HSE06 predicts that a neutral Sc-on-Pd antisite defect (next to 3 In and 6 Sc) in In4Pd2Sc3 (P-6, #174) (27-atom cell, from the pure elements) (remark: doubtful: it includes the strain energy of another functional's geometry) has an energy of formation of 3.5 eV. r2SCAN+D3(BJ)-ATM gives Mo substituting for Nb (site 2 of 4) in VNb4O12 (P1) (1 in 8) (remark: doubtful) a theoretical largest energy gap near the Fermi level of 1.460 eV. r2SCAN+SOC gives the (10-10) surface of Hf3C2N (P-3m1) (5.6 Å film) an average DOS within approximately ±0.2 eV of the Fermi level of 0.559 states/eV per atom. r2SCAN+SOC predicts that the (100) surface of YSc2Sb3 (I4/mmm) (6.3 Å film) (remark: doubtful: it includes the strain energy of another functional's geometry) has an E_surf of 1.2 J/m². OFR2 predicts that Au4Pt (I4/m, #87) (remark: doubtful: it includes the strain energy of another functional's geometry) has an E_form of 0.0 eV atom⁻¹. optPBE-vdW predicts that a neutral Y-on-Sc antisite defect in ScYZn6 (P4/mmm, #123) (32-atom cell, from the pure elements) (remark: doubtful: it includes the strain energy of another functional's geometry) has an energy of formation of 0.1 eV. PBEsol predicts that a neutral Y-on-Al antisite defect in AlMgNY2 (P4/mmm, #123) (30-atom cell) has an average DOS within approximately ±0.4 eV of the Fermi level of 0.544 states/eV per atom. PBEsol+D3 predicts that the (101) surface of SrGaAlSe4 (P4/nbm) (9.6 Å film) (remark: doubtful: it includes the strain energy of another functional's geometry) has an E_surf of 0.8 J/m². PBEsol gives In substituting for Bi (7-fold site) in BiNbO4 (P-1) (1 in 4) a theoretical largest energy gap near the Fermi level of 2.571 eV and a theoretical HOMO-LUMO energy gap ΔEHL of 2.571 eV. Experimentally, undoped BiNbO4 (P-1) has a band gap of 3.36 eV (powder, diffuse reflectance). r²SCAN gives the (311) MoNb surface (Fd-3m, #227) (7.7 Å film) a work function of 3.9 eV. PBEsol predicts that the (100) AuI6Tl surface (C2/m, #12) (14.7 Å film) has a CBM depth below vacuum of 5.3 eV. PBEsol gives the (0001) Nb3Ta4 surface (R-3m, #166) (19.8 Å film) an average DOS within approximately ±0.2 eV of the Fermi level of 1.288 states/eV per atom.